delafossite CuScO₂ (R-3m); r²SCAN; mass density: 4.548 g/cm³; average nearest-neighbor distance: 1.902 Å; a-axis lattice constant: 3.224 Å; unit-cell parameter c: 17.10 Å; avg. distance from Sc to its 6 NNs: 2.123 Å [expt.: a = 3.216, c = 17.089 Å (diffraction)]
CdHgS2 (P4/nmm), 2 + 2 superlattice; r²SCAN; mass density: 7.524 g/cm³; average nearest-neighbor distance: 2.728 Å; a-axis lattice constant: 3.858 Å; unit-cell parameter c: 11.19 Å; avg. distance from Cd to its 6 NNs: 2.736 Å; avg. distance from Hg to its 6 NNs: 2.765 Å
Ta2Co (I4/mcm); r²SCAN; mass density: 15.20 g/cm³; average nearest-neighbor distance: 2.560 Å; a-axis lattice constant: 6.085 Å; unit-cell parameter c: 4.967 Å; avg. distance from Co to its 10 NNs: 2.575 Å [expt.: a = 6.116, c = 4.969 Å (diffraction)]
PdPtSi (P63mc); r²SCAN; mass density: 12.07 g/cm³; average nearest-neighbor distance: 2.447 Å; a-axis lattice constant: 3.983 Å; unit-cell parameter c: 6.602 Å; avg. distance from Si to its 7 NNs: 2.455 Å
Ti₂MoCo (P4/mmm); PBEsol; mass density: 7.423 g/cm³; average nearest-neighbor distance: 2.616 Å; a-axis lattice constant: 3.043 Å; unit-cell parameter c: 6.053 Å; avg. distance from Mo to its 8 NNs: 2.662 Å
Ga₂AlInSe₂S₂ (P3m1), 2 + 2 superlattice; HSE06+D3; mass density: 4.210 g/cm³; average nearest-neighbor distance: 2.439 Å; a-axis lattice constant: 3.744 Å; unit-cell parameter c: 32.71 Å; avg. distance from Al to its 4 NNs: 2.390 Å; avg. distance from In to its 4 NNs: 2.519 Å
Ba2PtCuBi2 (P-6m2); r²SCAN; mass density: 8.394 g/cm³; average nearest-neighbor distance: 3.020 Å; a-axis lattice constant: 4.701 Å; unit-cell parameter c: 9.832 Å; avg. distance from Bi to its 3 NNs: 2.714 Å
ZrPdPtSiGe (C222), 2 + 2 superlattice; r²SCAN; mass density: 9.875 g/cm³; average nearest-neighbor distance: 2.495 Å; a-axis lattice constant: 5.660 Å; cell parameter along the b axis: 10.17 Å; unit-cell parameter c: 11.53 Å; avg. distance from Si to its 5 NNs: 2.401 Å
Y₂Ir₂AlGa₂ (Cm); r²SCAN; mass density: 9.112 g/cm³; average nearest-neighbor distance: 2.661 Å; a-axis lattice constant: 10.16 Å; cell parameter along the b axis: 4.106 Å; unit-cell parameter c: 7.010 Å; β (conventional cell): 114.7 deg
L12 Pt₃Ga; r²SCAN; mass density: 18.18 g/cm³; average nearest-neighbor distance: 2.765 Å; a-axis lattice constant: 3.911 Å; avg. distance from Ga to its 12 NNs: 2.765 Å [expt.: a = 3.892 Å (γ', AuCu3 type)]
MoWV8 (P4/n), 2 + 2 superlattice; r²SCAN; mass density: 8.272 g/cm³; average nearest-neighbor distance: 2.593 Å; a-axis lattice constant: 6.749 Å; unit-cell parameter c: 6.058 Å; avg. distance from W to its 8 NNs: 2.617 Å; avg. distance from Mo to its 8 NNs: 2.610 Å
Ca2MgBeSb2H2 (P3m1), 2 + 2 superlattice; HSE06; mass density: 3.756 g/cm³; average nearest-neighbor distance: 2.115 Å; a-axis lattice constant: 4.328 Å; unit-cell parameter c: 19.57 Å; mean Be NN distance: 1.439 Å; mean Mg NN distance: 1.879 Å